Calculated properties

formula  symmetry  theory  remark  result  expt.
SrAgCuGe₂ (strontium silver copper germanide)  I-4m2  GGA-PBEsol  without LO-TO splitting  top zone-centre optical mode 214 cm^-1  -
CuAgTe₄O₁₀  P-1  MACE-MPA-0+D3(BJ) (machine-learned potential)  -  wavenumber of the lowest-lying optical phonon at the Brillouin zone centre (negative if imaginary) 60.37 cm^-1  -
Be  P6₃/mmc  MN12-SX  -  calculated bandgap 0.00 eV  band gap = 0 eV (a metal, no gap)
ordered In₀.₂Ga₀.₈P₀.₆As₀.₄  Imm2  r²SCAN  -  mean atomic volume 22.3 Å^3/atom  -
Ti₃CuAl₂ intermetallic  P3m1  PET-OMat-S (machine-learned potential)  -  elastic constant C44 38.03 GPa; isotropic Poisson ratio (VRH) 0.358  -
Y₃HfAl₈ intermetallic  P3m1  GGA-PBEsol  -  electronic density of states near the Fermi level (within about 0.4 eV) 0.512 states/eV per atom; G_VRH 71.46 GPa; VRH-averaged elastic modulus E 170.2 GPa; elastic constant C11 195.3 GPa; elastic constant C12 44.05 GPa; elastic constant C13 46.29 GPa  -
PtAg2Cu3  P-6m2  GGA-PBEsol  -  formation energy 0.05 eV per atom  -
ordered Hg₀.₂₅Zn₀.₇₅Se₀.₅Te₀.₅  P3m1  GGA-PBEsol  -  bulk modulus K 52 GPa  -
Cu₂CoBr₄ (copper cobalt bromide)  I-42m  GGA-PBEsol  -  mean atomic volume 23.9 Å^3/atom  -
B₄P₂AsSb  R3m  PET-MAD-S 1.6 (machine-learned potential)  -  G_VRH 121.7 GPa; VRH-averaged elastic modulus E 284.1 GPa; elastic constant C11 315.6 GPa; elastic constant C12 66.53 GPa; elastic constant C13 39.81 GPa; elastic constant C33 357.7 GPa  -
Cr  Im-3m  PBEsol+DMFT  -  largest paramagnetic-state d-shell local moment at long times 0.084 Bohr magnetons; largest equal-time local magnetic moment of any d shell 1.930 Bohr magnetons; QP mass enhancement 1.234  -
Ra₂SO  Imm2  r²SCAN-L  -  mean atomic volume 29.8 Å^3/atom  -